DFT results

When Cu<sub>3</sub>VSeS<sub>3</sub> (R3m) (+1.5% biaxial strain in the (0001) plane) is calculated with PBE0, the theoretical smallest direct gap is 3.147 eV. We ran r2SCAN on Ti3AlN (Pm-3m) and found that its density is 4.394 g/cm³, its mean distance to the nearest neighbour is 2.229 Å, its lattice constant a is 4.117 Å and its mean distance from the N site to its 6 nearest neighbours is 2.058 Å. In experiments on it, a = 4.112 Å (powder). When Ru<sub>2</sub>AsS (Pmm2) (at 15 GPa) is calculated with LDA, the density of states within about 0.2 eV of the Fermi level is 0.518 states/eV per atom and the mean Fermi velocity is 3.863 10⁵ m/s. We ran PBE on hexagonal close-packed Ru (+2.25% biaxial strain in the (10-10) plane, other dimensions held) and found that its theoretical band gap is 0.0 eV. Experimentally, unstrained Ru (P63/mmc) has a band gap of 0 eV (a metal, no gap). We ran PBEsol on NaLi<sub>6</sub>Sc (R-3m) and found that its theoretical band gap is 0.0 eV. We ran SCAN on KLiNb2O6 (R3m) (+0.8% biaxial strain in the (0001) plane) (remark: doubtful) and found that its hole mass (harmonic mean over directions) is 2.113 m_e. We ran PBE on β-tin Si (I4<sub>1</sub>/amd) and found that its density of states within about 0.2 eV of the Fermi level is 0.356 states/eV per atom and its mean Fermi velocity is 12.76 10⁵ m/s. We ran LDA on ScLuO<sub>3</sub> (P3m1) (+2.4% biaxial strain in the (0001) plane, other dimensions held) and found that its theoretical smallest direct gap is 3.815 eV.